{"compound": "AgCu3", "space_group": "P4/nmm", "method": "EAM (force field)", "bulk modulus [GPa]": 140}
{"compound": "WPd5Cu4", "space_group": "P4/mmm", "system": "(110) surface, 7.9 Å film", "method": "PET-MAD-S 1.6 (machine-learned potential)", "surface energy [J/m2]": 1.92}
{"compound": "NbWSe2Te2", "space_group": "P3m1", "system": "vanadium dopant on a Nb site (next to 3 Se and 3 Te), dopant: V, 25%", "method": "PBEsol", "remark": "doubtful", "net spin moment of the cell [μB]": 0.896}
{"compound": "CoAl5(10-10) surface", "space_group": "P-3m1", "system": "4.9 Å thick film", "method": "HSE06", "remark": "doubtful: it includes the strain energy of another functional's geometry", "surface energy [J/m2]": 1.06}
{"compound": "Sc2MoGa5", "space_group": "I4mm", "system": "Zr substituting for Sc, 1 in 8", "method": "r²SCAN+rVV10", "density of states within about 0.4 eV of the Fermi level [states/eV per atom]": 0.399}
{"compound": "CrGeO4", "space_group": "I41md", "method": "PET-OMat-S (machine-learned potential)", "bulk modulus [GPa]": 205}
{"compound": "LiVSe2", "space_group": "R3m", "system": "Mg dopant on a vanadium site (Mg_V), site fraction 1/7", "method": "SevenNet-l3i5 (machine-learned potential)", "substitution energy [eV]": -0.44}
{"compound": "ordered GaP0.5Sb0.5", "system": "(010) slab, ~7 Å thick ({11-20} of the parent hexagonal lattice)", "method": "LDA", "work function [eV]": 4.75}
{"compound": "Ra2LaOsO6", "space_group": "Fm-3m", "system": "neutral vacancy on the O sublattice (V_O), 30 atoms per supercell, pure elements as reference", "method": "PBEsol", "remark": "not the ground state; doubtful: the cell isn't fully relaxed", "formation energy [eV]": 4.81}
{"compound": "BaPtGa3(100) surface", "space_group": "I4mm", "system": "11.2 Å thick film", "method": "r²SCAN+D3(BJ)+SOC", "remark": "doubtful: it includes the strain energy of another functional's geometry", "surface energy [J/m2]": 1.08}
{"compound": "Ca2Ni3CuSi2", "space_group": "P3m1", "system": "(11-20) surface, 4.0 Å film", "method": "PBEsol", "calculated band gap [eV]": 0.00}
{"compound": "Y2Ir3Ga", "space_group": "R-3m", "system": "neutral Ir-on-Y antisite defect (Ir_Y), 48 atoms per supercell, pure elements as reference", "method": "rev-vdW-DF2", "remark": "doubtful: it includes the strain energy of another functional's geometry", "formation energy [eV]": 2.75}
{"compound": "HfTi2Co2Li3", "space_group": "Ama2", "method": "PBEsol", "density of states within about 0.4 eV of the Fermi level [states/eV per atom]": 0.789, "energy of mixing from Hf3Co2Li3 and Ti3Co2Li3 in the P-62m structure [meV/atom]": 14.92}
{"compound": "Cd2Zn2S3Se", "space_group": "R3m", "system": "Sb substituting for Cd (site 1 of 2), 1 in 8", "method": "r²SCAN+rVV10", "remark": "doubtful: the cell's symmetry or starting geometry may have kept it from a lower structure", "substitution energy [eV]": 3.27}
{"compound": "TaIr2", "space_group": "Pnma", "method": "OFR2", "density of states within about 0.4 eV of the Fermi level [states/eV per atom]": 0.551}
{"compound": "ordered Mg0.25Zn0.25Hg0.5S0.25Te0.75", "space_group": "Pm", "method": "HSE06", "electron effective mass [m_e]": 0.11}
{"compound": "Pb3SnS2Se2", "space_group": "P4/mmm", "method": "PET-OMat-S (machine-learned potential)", "elastic constant C44 [GPa]": 13.04, "Poisson's ratio (Hill average)": 0.292, "longitudinal speed of sound in a polycrystal [km/s]": 3.368, "transverse speed of sound in a polycrystal [km/s]": 1.825, "elastic Debye temperature [K]": 199.4}
{"compound": "Hf2GaC(11-20) surface", "space_group": "P63/mmc", "system": "4.9 Å thick film", "method": "HSE06", "remark": "doubtful: it includes the strain energy of another functional's geometry", "surface energy [J/m2]": 2.48}
{"compound": "Mn8Si(110) surface", "space_group": "I4/mmm", "system": "10.4 Å thick film", "method": "PBEsol", "remark": "doubtful", "density of states within about 0.2 eV of the Fermi level [states/eV per atom]": 1.153, "spin polarisation near the Fermi level [%]": -6.39, "largest spin moment on one atom [μB]": 2.641}
{"compound": "Cs2GeI4", "space_group": "I4/mmm", "method": "r2SCAN", "lattice constant a [Å]": 5.890, "lattice constant c [Å]": 19.25}
{"compound": "InPS2Se2", "space_group": "P1", "method": "DD-r²SCANH", "calculated widest gap near the Fermi level [eV]": 3.364, "calculated gap between filled and empty levels [eV]": 3.364}
{"compound": "MnPd6In", "space_group": "P4/mmm", "system": "neutral In vacancy, 32-atom cell", "method": "r²SCAN+rVV10", "density of states within about 0.4 eV of the Fermi level [states/eV per atom]": 0.803, "spin polarisation near the Fermi level [%]": -10.20, "net spin moment of the cell [μB]": 20.42, "largest spin moment on one atom [μB]": 4.255}
{"compound": "BaAu2P4", "space_group": "Fddd", "method": "PBEsol", "lattice constant a [Å]": 6.553, "lattice constant b [Å]": 8.731, "lattice constant c [Å]": 21.44, "density [g/cm³]": 7.096, "mean distance to the nearest neighbour [Å]": 2.406, "shortest distance between two atoms [Å]": 2.204, "observed": "a = 6.517, b = 8.867, c = 21.844 Å (293 K, diffraction, on the paper's own axes)"}
{"compound": "In2AlTe4", "space_group": "I-42m", "system": "Bi substituting for In, 1 in 8", "method": "HSE06", "remark": "doubtful: it relaxed to a cell whose proportions differ from the given one's by over 8%", "substitution energy [eV]": 0.75}
{"compound": "Sb4SSeTe4", "space_group": "Cm", "system": "sheet, 1 layer", "method": "rev-vdW-DF2", "hole mass (harmonic mean over directions) [m_e]": 0.356}
{"compound": "AlTe (aluminum monotelluride)", "space_group": "Fm-3m", "method": "r²SCAN-L", "density of states within about 0.4 eV of the Fermi level [states/eV per atom]": 0.430}
{"compound": "Yb3Cu4Si4", "space_group": "C2/m", "system": "Bi dopant on a Si site (Bi_Si) (6-fold site), site fraction 1/12", "method": "r2SCAN", "lattice constant a [Å]": 7.784, "lattice constant b [Å]": 13.63, "lattice constant c [Å]": 4.168, "mean distance from the doped site to its 6 nearest neighbours [Å]": 2.777, "change in volume per atom [%]": 3.029}
{"compound": "ordered ZnS0.2Te0.8", "space_group": "Cm", "method": "r2SCAN", "lattice constant a [Å]": 7.290, "lattice constant b [Å]": 21.16, "lattice constant c [Å]": 4.226}
{"compound": "ScHfP2(10-10) surface", "space_group": "R-3m", "system": "10.6 Å thick film", "method": "r²SCAN+SOC", "work function [eV]": 4.12}
{"compound": "InGa3Al2N6", "space_group": "C2", "method": "PET-OMAD-S (machine-learned potential)", "shear modulus (Hill average) [GPa]": 89.85, "Young's modulus (Hill average) [GPa]": 230.1, "Poisson's ratio (Hill average)": 0.281, "Vickers hardness (empirical estimate) [GPa]": 13.57, "longitudinal speed of sound in a polycrystal [km/s]": 7.336, "transverse speed of sound in a polycrystal [km/s]": 4.051}
{"compound": "Hf3Te2", "space_group": "I4/mmm", "system": "S dopant on a Te site (S_Te), dopant: S, 10%", "method": "SOGGA11", "density of states within about 0.4 eV of the Fermi level [states/eV per atom]": 0.535}
{"compound": "NiCu2Al", "space_group": "I-4m2", "system": "neutral Cu vacancy (site 1 of 2), 32-atom cell, from the pure elements", "method": "r2SCAN", "formation energy [eV]": 1.19}